Computed values

[hybrid DFT (HSE06)] VCaNO2 in I4/mcm (remark: doubtful): calculated minimum direct energy gap = 0.602 eV
[r²SCAN+D4] C3H5N3O8 in Cmc21, at 4 GPa: calculated minimum direct energy gap = 4.012 eV
[hybrid DFT (HSE06)] ordered Hf0.5Zr0.5Se2 in P2/m: calculated minimum direct energy gap = 1.267 eV
[PBE0] AgBaN in C2/c, [010] axis strained uniaxially by +2.4%: calculated minimum direct energy gap = 1.879 eV
[TASK] Bi2Sc2Sb2Se9 in Cm: calculated minimum direct energy gap = 1.596 eV
[M08-HX] ZnO in P3m1: calculated minimum direct energy gap = 5.903 eV, median optical transition energy E_med = 14.77 eV; vs experiment: ZnO (wurtzite, P63mc): band gap = 3.37 eV
[HSEsol] ordered Cu2Zn0.5Cd0.5SnS4 in C2, ε_biax = +2% in the (001) plane, all other strains zero: calculated minimum direct energy gap = 1.187 eV
[hybrid DFT (HSE06)] ordered Sr2Mg0.5Zn0.5Sb2 in Cm, -1.5% isotropic strain within the (001) plane: calculated minimum direct energy gap = 1.354 eV
[hybrid DFT (HSE06)] WPbO4 in C2/c, at the lattice parameters of CeWO4: calculated minimum direct energy gap = 2.504 eV; vs experiment: unstrained WPbO4 (I41/a): band gap = 4.7 eV (thermoluminescence and photocurrent)
[HSE06+D3(BJ)] C20H12F2N4O4 in C2/c: calculated minimum direct energy gap = 2.510 eV
[DFT (r2SCAN)] Zn4Mg3STe6 in R3m: calculated minimum direct energy gap = 1.901 eV
[PBEsol+D3(BJ)] ordered Cs0.25Rb0.25K0.5CaBi in I4mm: calculated minimum direct energy gap = 0.961 eV
[evGW@r²SCAN] CTe2 in P42/mnm: calculated minimum direct energy gap = 3.124 eV
[DFT (LDA)] HgGeTeO6 in P312: calculated minimum direct energy gap = 1.356 eV
[mBJ] TiAlLaO5 in C2/c, -1.5% isotropic strain within the (001) plane: calculated minimum direct energy gap = 4.222 eV
[HSE06+D3] Ti2PdS6 in P-1: calculated minimum direct energy gap = 1.303 eV
[DD-PBE0] AlLaSe3 in R-3c: calculated minimum direct energy gap = 1.113 eV
[evGW@r²SCAN] ordered W0.75Mo0.25O3 in I4mm, P = 3 GPa: calculated minimum direct energy gap = 1.482 eV
[hybrid DFT (HSE06)] Ag2InAsS4 in I-4: calculated minimum direct energy gap = 2.041 eV
[HSE06+D3] LuYCl2Br4 in C2, +1.5% isotropic strain within the (001) plane: calculated minimum direct energy gap = 5.518 eV, total energy per atom referenced to zero strain = 1.991 meV atom⁻¹, mean biaxial stress (tension positive) = 0.570 GPa
[DD-RSH-CAM] Al5H9 in I4mm: calculated minimum direct energy gap = 4.165 eV, median optical transition energy E_med = 6.649 eV
[ωB97X] PbCaBa in Pnma, P = 4 GPa: calculated minimum direct energy gap = 3.865 eV
[HISS] C7H6N2O8 in C2: calculated minimum direct energy gap = 3.932 eV
[hybrid DFT (HSE06)] TaLaPb2O6 in R-3: calculated minimum direct energy gap = 3.964 eV, G_Hill = 40.06 GPa, modulus of elasticity (Hill average) = 105.4 GPa, stiffness matrix element C11 = 154.3 GPa, stiffness matrix element C12 = 89.80 GPa, stiffness matrix element C13 = 58.06 GPa
[AM05] Al4SSe5 in C2/m (remark: doubtful: the gap is so narrow that the bands may be crossed or inverted): calculated minimum direct energy gap = 0.573 eV
[HSE06+D3(BJ)] Sn3ZnO4 in I4mm: calculated minimum direct energy gap = 2.585 eV, direction-averaged hole mass m_h (harmonic mean) = 0.948 m_0
[GW (G0W0 from PBE)] FeMg2H6 in Fm-3m: calculated minimum direct energy gap = 2.964 eV
[TM] PbTlGeO3F in P-6m2, P = 5 GPa: calculated minimum direct energy gap = 2.617 eV
[DFT (r2SCAN)] Mg2ZrTiO6 in R3: calculated minimum direct energy gap = 4.122 eV
[HSE12s] InScSi2O7 in Imma, -1% isotropic strain within the (001) plane: calculated minimum direct energy gap = 5.681 eV
[DD-r²SCANH] YAl3B4O12 in R32, at 16 GPa: calculated minimum direct energy gap = 9.361 eV; vs experiment: YAl3B4O12 (R32) at ambient pressure: optical gap = 7.29 eV (vacuum-ultraviolet transmission cutoff)
[MGGAC] beta-PbO in Pbcm, -0.8% uniaxial strain along [001]: calculated minimum direct energy gap = 3.037 eV; vs experiment: unstrained PbO (P4/nmm): smallest direct gap = 2.84 eV (300 K, optical absorption)